First-principles data

rhombohedral dibismuth triselenide
functional: rev-vdW-DF2
polycrystalline shear modulus G: 21.5 GPa
isotropic Young's modulus: 53.4 GPa
isotropic Poisson's ratio: 0.243
C11: 81.7 GPa
C12: 22.7 GPa
C13: 21.5 GPa
experimental value: Bi2Se3 (rhombohedral, R-3m): Young's modulus = 58.6 GPa (298 K, 360 nm polycrystalline (001)-oriented film on sapphire, nanoindentation)

cubic Ru2VGe (space group Fm-3m, No. 225)
functional: PBE
average volume per atom: 14 Å3/atom

Ti2SnC MAX phase (space group P63/mmc)
functional: SCAN
formation enthalpy: -0.8 eV/atom

orthorhombic CsHoZnTe3 (space group Cmcm, No. 63)
functional: r2SCAN
average volume per atom: 37 Å3/atom
experimental value: volume = 35.31 Å³/atom (153 K, diffraction)

Tl2Ba2CaCu2O8 (space group I4/mmm)
functional: HSE06
remark: in its own antiferromagnetic order
net magnetization: 0.0 μB per atom

germanium (Ge)
functional: BLYP
polycrystalline shear modulus G: 40.3 GPa
isotropic Young's modulus: 93.9 GPa
isotropic Poisson's ratio: 0.166
C11: 87.8 GPa
C12: 26.4 GPa
C13: 26.4 GPa
experimental value: shear modulus = 56.6 GPa (diamond, isotropic polycrystal average), Young's modulus = 132 GPa, Poisson's ratio = 0.28, C11 = 131.5 GPa (298 K), C12 = 48 GPa (single crystal, 300 K)

MnP-type palladium monogermanide (space group Pnma, No. 62)
functional: r2SCAN
formation enthalpy: -0.4 eV/atom

D03 Fe3Ga
functional: HSE06+D3
formation enthalpy: -0.1 eV/atom

BaCoF4 (space group Cmc21)
functional: PBE
Co spin moment: 2.50 Bohr magnetons
experimental value: ordered moment = 3.4 μB (for Co, 4.7 K)

monoclinic hafnium(IV) oxide (space group P21/c, No. 14)
functional: r2SCAN
cohesive energy per atom: 7.82 eV/atom
experimental value: cohesive energy = 7.6959 eV per atom (monoclinic, 0 K)

monoclinic BiVO2(SeO3)2 (space group P21/c, No. 14)
functional: r²SCAN+rVV10
average volume per atom: 14 Å3/atom
experimental value: volume = 13.71 Å³/atom (293 K, diffraction)

tetragonal tungsten tetrachloride oxide (WOCl4) (space group I4, No. 79)
functional: r²SCAN0
remark: without LO-TO splitting
ω_max(Γ): 904 cm^-1